## MgGeSn2O6 in R3
DFT-PBE results
enthalpy of formation: -1.65 eV atom⁻¹

## La3In in P63/mmc, -3.6% biaxial strain in the (10-10) plane
PET-OMat-S (machine-learned potential) results
E_strained − E_unstrained: 15.13 meV atom⁻¹
avg. in-plane stress (+ = tension): -2.200 GPa

## Li2NbAsO6 in No. 146
DFT-PBE results
remark: doubtful
hole effective mass mh* harmonically averaged over directions: 4.000 m₀

## RbCuVN2 in No. 115
vdW-DF-cx results
atomic volume: 15.9 Å³/atom

## hexagonal LiO, -0.5% uniaxial deformation along [11-20]
DFT-PBEsol results
E_strained − E_unstrained: 0.156 meV atom⁻¹
σ (uniaxial, tension positive): -0.776 GPa

## GaSe in No. 187, +1.2% uniaxial deformation along [11-20]
PBE+D3(BJ) results
atomic volume: 24.6 Å³/atom
experiment: unstrained GaSe (P-6m2): volume 24.14 Å³/atom (diffraction)

## ordered Hf0.75Ti0.25C in No. 65, under +1.5% shear between [010] and [100]
WC results
electronic DOS in a window of about ±0.2 eV centered on the Fermi energy: 0.149 states/eV per atom

## zinc-blende InP, (001) plane strained biaxially by -1.2%
GFN1-xTB (tight binding) results
lowest zone-center optical phonon frequency (negative if imaginary): 337.3 cm^-1

## Sb3AlPAs3 in No. 6
DFT-PBE results
electronic DOS in a window of about ±0.2 eV centered on the Fermi energy: 0.200 states/eV per atom

## PbTiO3 in Pm-3m, at 5 GPa
WC results
atomic volume: 11.9 Å³/atom
experiment: PbTiO3 (P4mm) at ambient pressure: volume 12.67 Å³/atom (158 K, diffraction)

## ScZn2Ge2 in No. 139
DFT-r2SCAN results
enthalpy of formation: -0.22 eV atom⁻¹

## ZrCrNbN3 in Imm2
DFT-PBE results
net spin moment: 0.41 μB/atom

## CuCdGa4Bi4 in No. 21, under 4.5 GPa
DFT-PBE results
electronic DOS in a window of about ±0.2 eV centered on the Fermi energy: 0.418 states/eV per atom

## CaSi in No. 216
DFT-PBE results
D_calc: 1.436 g/cm³
average nearest-neighbor distance ⟨dNN⟩: 2.947 angstrom
lattice parameter along the a axis: 6.807 angstrom
closest interatomic contact involving calcium: 2.947 angstrom
experiment: CaSi (orthorhombic, Cmcm): density 2.32 g/cm³

## Ba2SnTiO6 in P4/mmm, on the lattice of Pb2SnTiO6
PBEsol0 results
calculated band-gap energy: 4.08 eV

## FePb2 in No. 136
DFT-r2SCAN results
electronic DOS in a window of about ±0.2 eV centered on the Fermi energy: 0.743 states/eV per atom
spin polarization P close to the Fermi level: -30.85 %
largest atomic spin magnetic moment: 2.315 Bohr magnetons